{"compound": "orthorhombic ScIrGa2 (110) surface", "space_group": "Cmcm", "system": "film 7.7 angstroms in thickness", "method": "DFT-HSE06", "calculated E_gap [eV]": 0.00}
{"compound": "Zn3Ru2OsF18", "space_group": "P3", "method": "SevenNet-0 (machine-learned potential)", "Hill-averaged shear modulus GH [GPa]": 14.01, "aggregate Young's modulus Y (VRH) [GPa]": 33.82, "elastic modulus C11 [GPa]": 31.51, "elastic modulus C12 [GPa]": 3.76, "elastic modulus C13 [GPa]": 16.28, "elastic modulus C33 [GPa]": 52.43}
{"compound": "rhombohedral ZnInPS (11-20) surface", "space_group": "R3m", "system": "film 8.0 angstroms in thickness", "method": "PET-MAD-S 1.6 (machine-learned potential)", "surface energy [J/m²]": 0.56}
{"compound": "SiGe", "space_group": "R3", "system": "neutral H interstitial, 48-atom cell", "method": "DFT-r2SCAN", "maximum change in position of a host atom [Å]": 0.474}
{"compound": "tetragonal Na2NiH4", "space_group": "I4/mmm", "system": "neutral interstitial Li, calculated in a cell of 35 atoms", "method": "mBEEF", "near-Fermi-level density of states (DOS, window half-width ≈ 0.4 eV) [states/eV per atom]": 0.166}
{"compound": "Ga5AlP3As3", "space_group": "P3m1", "system": "neutral As vacancy (site 1 of 3), 36-atom cell", "method": "EV93", "maximum site-projected spin moment [μ_B]": 0.127}
{"compound": "tetragonal ordered Zr0.25Ti0.75O2", "space_group": "P-4m2", "system": "neutral missing Ti atom (site 1 of 2), 48-site supercell, all Δμ = 0 relative to the elemental phases", "method": "DFT-r2SCAN", "formation enthalpy [eV]": 16.80}
{"compound": "cubic Cu4Sn3Pb5", "space_group": "P-43m", "method": "r2SCAN+SOC", "atomic volume [Å³ per atom]": 24.0}
{"compound": "tetragonal Cu8Sn", "space_group": "I4/mmm", "system": "neutral Sn-on-Cu antisite (next to 10 Cu and 2 Sn), copper-rich, 27 atoms/cell", "method": "DFT-HSE06", "remark": "doubtful: it includes the strain energy of another functional's geometry", "formation enthalpy [eV]": 1.26}
{"compound": "trigonal Mg3Nb6O11", "space_group": "P-3m1", "system": "Cu-on-Mg substitution (4-fold site), substituted fraction x = 1/6", "method": "DD-RSH-CAM", "calculated gap between the highest occupied and lowest unoccupied levels [eV]": 0.000}
{"compound": "monoclinic Ag2HgSiSe3Te", "space_group": "Cm", "system": "Br-on-Se substitution (site 2 of 2), substituted fraction x = 1/12", "method": "DFT-PBEsol", "ΔE_sub [eV]": 0.14}
{"compound": "monoclinic WPt2Ni2 (110) surface", "space_group": "C2/m", "system": "film 9.5 angstroms in thickness", "method": "DFT-PBEsol", "surface energy [J/m²]": 2.89}
{"compound": "orthorhombic BaPdS2", "space_group": "Cmcm", "method": "DFT-PBEsol", "E_form [eV atom⁻¹]": -1.28}
{"compound": "IrCuZnGa", "space_group": "I-4m2", "system": "(100) surface, 3.8 Å film", "method": "r2SCAN+SOC", "remark": "doubtful", "vacuum work function [eV]": 4.28}
{"compound": "Ba2BiTaO6", "space_group": "R-3", "system": "Al substituting for Ta, 1 in 4", "method": "DFT-HSE06", "remark": "doubtful: it includes the strain energy of another functional's geometry", "ΔE_sub [eV]": 4.32}
{"compound": "orthorhombic InSbTe3", "space_group": "Pnma", "system": "2D form, 1-layer slab", "method": "BEEF-vdW", "me* [m_0]": 0.74}
{"compound": "VMoPt4", "space_group": "Pmmm", "method": "DFT-r2SCAN", "near-Fermi-level density of states (DOS, window half-width ≈ 0.4 eV) [states/eV per atom]": 0.632}
{"compound": "triclinic LiFeO3", "space_group": "P1", "method": "DFT-PBEsol", "remark": "not the ground state", "maximum site-projected spin moment [μ_B]": 2.146}
{"compound": "rhombohedral NiAgF2 (11-20) surface", "space_group": "R-3m", "system": "film 8.7 angstroms in thickness", "method": "DFT-PBEsol", "vacuum work function [eV]": 4.38}
{"compound": "orthorhombic CaH2F4 (010) surface", "space_group": "Fddd", "system": "film 10.1 angstroms in thickness", "method": "DFT-PBEsol", "calculated min. direct gap [eV]": 7.314}
{"compound": "tetragonal Mg2AgInSe4", "space_group": "I-42m", "system": "Au-on-Mg substitution, 10% Au-doped", "method": "DFT-PBEsol", "remark": "doubtful: the moment doesn't fit the electron count, so bands are partly filled on this k-mesh", "total magnetization of the cell [μ_B]": 0.858, "maximum site-projected spin moment [μ_B]": 0.160}
{"compound": "orthorhombic Mg2Ir2Li3Zn", "space_group": "C222", "method": "PET-OMAD-S (machine-learned potential)", "E_form [eV atom⁻¹]": -0.15}
{"compound": "ScZrRuAg", "space_group": "P4mm", "system": "(110) surface, 9.0 Å film", "method": "DFT (LDA)", "remark": "doubtful: it includes the strain energy of another functional's geometry", "surface energy [J/m²]": 1.65}
{"compound": "monoclinic Cs2Al2P2S (010) surface", "space_group": "C2/m", "system": "film 9.9 angstroms in thickness", "method": "DFT-HSE06", "calculated E_gap [eV]": 2.31}
{"compound": "tetragonal BaZnAlSi2", "space_group": "I-4m2", "system": "neutral missing Ba atom, calculated in a cell of 25 atoms", "method": "optPBE-vdW", "near-Fermi-level density of states (DOS, window half-width ≈ 0.4 eV) [states/eV per atom]": 0.303}
{"compound": "C14 NbMn2 (10-10) surface", "system": "film 8.2 angstroms in thickness", "method": "DFT-r2SCAN", "near-Fermi-level density of states (DOS, window half-width ≈ 0.2 eV) [states/eV per atom]": 1.365}
{"compound": "monoclinic SnInS2Br", "space_group": "P21/m", "system": "2D form, 1-layer slab", "method": "DFT-HSE06", "calculated E_gap [eV]": 2.54}
{"compound": "orthorhombic Al2O3", "space_group": "Pbcn", "system": "Ge-on-O substitution (site 1 of 2), substituted fraction x = 1/24", "method": "SCAN+rVV10", "calculated largest Eg near the Fermi energy [eV]": 1.505, "calculated gap between the highest occupied and lowest unoccupied levels [eV]": 0.946, "measured": "undoped Al2O3 (R-3c): band gap = 8.8 eV"}
{"compound": "tetragonal Ir2RhAl3", "space_group": "P4/mmm", "system": "neutral missing Rh atom, calculated in a cell of 24 atoms", "method": "DFT-PBEsol", "near-Fermi-level density of states (DOS, window half-width ≈ 0.4 eV) [states/eV per atom]": 0.245}
{"compound": "triclinic CrZnSF5", "space_group": "P1", "system": "Hg-on-Zn substitution (4-fold site), substituted fraction x = 1/4", "method": "DFT-PBEsol", "ΔE_sub [eV]": 2.00}
{"compound": "monoclinic PdAgCu4Sn2", "space_group": "Pm", "system": "neutral Sn-on-Cu antisite (site 1 of 4), calculated in a cell of 32 atoms", "method": "r2SCAN+SOC", "near-Fermi-level density of states (DOS, window half-width ≈ 0.4 eV) [states/eV per atom]": 0.266}
{"compound": "cubic V3Ni", "space_group": "Pm-3n", "method": "r2SCAN-L", "near-Fermi-level density of states (DOS, window half-width ≈ 0.4 eV) [states/eV per atom]": 1.341}